| crystal | symmetry | system | method | remark | result | measured |
|---|---|---|---|---|---|---|
| SrMnO3 | Pm-3m | - | r²SCAN | not the ground state | theoretical E_gap 0.00 eV | SrMnO3 (4H hexagonal perovskite, P63/mmc): band gap 2.5 eV (film, UV-Vis transmission) |
| ZrSnSe4 | C2/m | -1% [001] uniaxial strain | r2SCAN+D3(BJ) | - | atomic volume 26.0 Å³/atom | - |